Computed values

compound & symmetry & case & measured & functional & result \\
\hline
CuIn & P6/mmm, No. 191 & - & - & GGA-PBEsol & volume 18 Å³ per atom \\
HfPtS4 & P-3m1, No. 164 & - & - & rVV10 & lowest optical phonon at the zone centre (negative if imaginary) 27.72 cm⁻¹ \\
KTlCu4Nb2S8 & Pm, No. 6 & (100) in-plane biaxial strain of -1% & - & GGA-PBEsol & calculated smallest direct gap 1.521 eV \\
LiNbO3-type MgTiO3 & R3c & +2% uniaxial strain along [11-20], other dimensions held & - & rigid-ion Morse (force field) & energy relative to the unstrained cell 4.246 meV/atom; uniaxial stress, positive in tension 6.481 GPa \\
MgAcSnBr & R-3m, No. 166 & - & - & vdW-DF2 & lowest optical phonon at the zone centre (negative if imaginary) 27.70 cm⁻¹ \\
BaAl2O4 & Ama2, No. 40 & (001) in-plane biaxial strain of +2% & unstrained BaAl2O4 (P6322): volume 14.88 Å³/atom (diffraction) & GGA-PBEsol & volume 15 Å³ per atom \\
Fe2AlSi & P4/mmm, No. 123 & - & - & GGA-PBEsol & volume 11 Å³ per atom \\
ZrSi4C5 & P3m1, No. 156 & - & - & optB88-vdW & volume 12 Å³ per atom \\
Zr6NiGa2 & P-62m & at 2 GPa & - & optB88-vdW & volume 20 Å³ per atom \\
AgAuN4Te2 & P-1, No. 2 & - & - & rVV10 & volume 26 Å³ per atom \\
W3MoS4O4 & Pm & - & - & r2SCAN+D3(BJ) & density 7.935 g/cm³; mean distance to the nearest neighbour 2.138 Å; lattice constant a 5.095 Å; lattice constant b 2.985 Å; lattice constant c 11.55 Å; β of the conventional cell 90.04 ° \\
ZnZr2Sn & I4/mmm, No. 139 & - & - & r²SCAN & resistivity at 300 K 24 μΩ cm \\